Computed values

* CoMoRu3Ti3 (#99): DFT-PBEsol bulk modulus B0 232 GPa
* Co2Si2Zr (#139), uniaxially strained by -1% along [100]: HSE12s DOS within ~0.2 eV of EF 0.280 states/eV per atom
* Br2H2OSZr2 (#6), [100]–[010] shear strain: +1.2%: DD-r²SCANH onset of the high-absorption region (α ≥ 10/μm) 4.014 eV, reflectivity at 589 nm 18.02 %, real refractive index (589 nm) 2.475, absorption index k at 589 nm 0.000, real refractive index (193 nm) 2.686, absorption index k at 193 nm 1.557
* Co3Fe3Ni (#107), (110) biaxial strain, ε = -1.2%: EAM (force field) volume 11.3 Å3/atom
* AuPd4Y (#216): MS0 E_f -0.64 eV/atom
* Ag2CuAu9 (C2/m): DFT-r2SCAN volume 17.1 Å3/atom
* Al3Ti2Zn3 (#47): MACE-MPA-0 (machine-learned potential) (remark: without LO-TO splitting) highest Γ-point phonon frequency 326 cm⁻¹
* S2TeY2 (#164): DFT-PBEsol conduction-band effective mass 0.60 m₀
* Ag3CuRu2 (#38), (001) biaxial strain, ε = +0.75%: DFT-r2SCAN distance from ruthenium to the furthest atom in its first coordination sphere 2.955 Å, ε⊥ (normal to the (001) plane) -0.723 %
* zinc-blende CdSe: evGW0@r²SCAN theoretical smallest direct gap 1.645 eV; vs measured: band gap 1.7 eV (zincblende, 300 K)
* Br6CdCrK (#149): SCAN theoretical electronic band gap 2.52 eV
* Al5Ga3Rh8 (#146): PET-OMAD-S+D3(BJ) (machine-learned potential) (remark: without LO-TO splitting) highest Γ-point phonon frequency 378 cm⁻¹
* Co2Ge4Ni2Ti3Zr (#6): DFT-HSE06 theoretical electronic band gap 0.00 eV
* FeGaY (#129), (110) biaxial strain, ε = -2%: DFT-r2SCAN volume 18.2 Å3/atom
* Ba2Na2O2S4U (#2), uniaxially strained by +3.6% along [001]: DFT-HSE06 volume 23.8 Å3/atom; vs measured: unstrained Ba2Na2O2S4U (P-1): volume 22.92 Å³/atom (100 K, diffraction)
* Ge4SeTe3 (#8): r²SCAN-L theoretical smallest direct gap 0.512 eV